DFT (PBEsol) gives VSi2C2Sn [P3m1] a magnetic moment per atom of 0.24 μB per atom.
DFT (PBE) gives MnCdTe₂ [R3m, rhombohedral] (spins ferromagnetic) a magnetic moment per atom of 1.25 μB per atom.
AM05 gives MnBi [P63/mmc] (-0.75% biaxial strain in the (11-20) plane) a magnetic moment per atom of 1.69 μB per atom. In the lab, MnBi (P63/mmc) shows a net moment of 2.05 μB/atom (at 5 K, by magnetometry, on a single crystal).
DFT (PBE) predicts that Eu₃GaO [Pm3̄m, cubic] (-1.5% uniaxial strain along [111]) has a magnetic moment per atom of 4.22 μB per atom.
LAK predicts that Ce2YScO6 [P3m1] has a magnetic moment per atom of 0.20 μB per atom.
PBE+U gives NaLaCo₆O₈ [Pm3̄, cubic] a magnetic moment per atom of 0.00 μB per atom.
TPSS gives Fe₄O₃S₃ [R32, rhombohedral] (remark: not the ground state) a magnetic moment per atom of 1.05 μB per atom.
DFT (PBEsol) gives AgCrS₂ (silver chromium disulfide) [P3̄m1, trigonal] (on the lattice of NaCrS2) a magnetic moment per atom of 0.75 μB per atom.
DFT-LDA predicts that ordered MnS₀.₅Se₀.₅ [P6̄m2, hexagonal] (at 4 GPa) has a magnetic moment per atom of 1.10 μB per atom.
rSCAN gives Ni2Cu3Al [Pm] (+2.4% biaxial strain in the (001) plane) a magnetic moment per atom of 0.15 μB per atom.
DFT (PBE) predicts that RuCo3 [Cmc21] has a magnetic moment per atom of 0.99 μB per atom.
WC predicts that MoReS2Se2 [P3m1] has a magnetic moment per atom of 0.03 μB per atom.